First-principles data

Task: estimate the HSE06 result for Cd2SSe (P-1).
Answer: calculated widest gap in the density of states around E_F 0.758 eV and calculated electronic gap between occupied and empty levels 0.758 eV

Q: What does GW (G0W0@r2SCAN) give for Se substituting for Br in NbBr2I2 (Immm) (1 in 12)?
A: The calculated widest gap in the density of states around E_F is 1.513 eV and the calculated electronic gap between occupied and empty levels is 1.513 eV.

Task: estimate the HSE06 result for Bi_Si (site 1 of 2) in y-Y2Si2O7 (1-in-8 replacement).
Answer: calculated widest gap in the density of states around E_F 3.445 eV, calculated electronic gap between occupied and empty levels 1.897 eV, total spin magnetic moment of the cell 1 μB and largest local spin magnetic moment μ_spin 0.240 μB

Task: estimate the r2SCAN+rVV10 result for Sn_Te in wurtzite CdTe (1-in-18 replacement) (remark: doubtful).
Answer: calculated widest gap in the density of states around E_F 0.307 eV
In experiments on CdTe (P63mc), the band gap is 1.47 eV (film, UV-Vis absorption).

Task: estimate the PBEsol result for Cd_Al in tetragonal Ag2 Al1 B1 O4 (I-4) (1-in-4 replacement).
Answer: calculated widest gap in the density of states around E_F 0.414 eV and calculated electronic gap between occupied and empty levels 0.000 eV

Task: estimate the PBEsol result for neutral V_O (site 1 of 8) in monoclinic Ge2 Hf1 O8 Zr1 (Pm) (calculated in a cell of 24 atoms).
Answer: calculated widest gap in the density of states around E_F 1.606 eV and calculated electronic gap between occupied and empty levels 1.606 eV

Task: estimate the HSE06 result for trigonal Cd5 S4 Se2 Zn1 (P3m1).
Answer: calculated widest gap in the density of states around E_F 1.670 eV and calculated electronic gap between occupied and empty levels 1.670 eV

Q: What does r2SCAN0 give for Ge substituting for B in Mg3BN3 (P63/mmc) (25% Ge) (remark: doubtful)?
A: The calculated widest gap in the density of states around E_F is 1.101 eV and the calculated electronic gap between occupied and empty levels is 1.101 eV.

Q: What does r²SCAN give for orthorhombic Al1 N1 O2 Zn2 (Cmc21)?
A: The calculated widest gap in the density of states around E_F is 2.296 eV and the calculated electronic gap between occupied and empty levels is 2.296 eV.

Q: What does r2SCANh give for tetragonal Ba1 Br5 Cs1 Li2 (P4/mmm)?
A: The calculated widest gap in the density of states around E_F is 5.460 eV and the calculated electronic gap between occupied and empty levels is 5.460 eV.

Q: What does HSE06 give for Se_Si in thortveitite-type Sc2Si2O7 (1-in-8 replacement)?
A: The calculated widest gap in the density of states around E_F is 4.783 eV and the calculated electronic gap between occupied and empty levels is 4.783 eV.

Q: What does r2SCAN+rVV10 give for Sc_V in orthorhombic InVO4 (1-in-6 replacement) (remark: doubtful)?
A: The calculated widest gap in the density of states around E_F is 2.297 eV.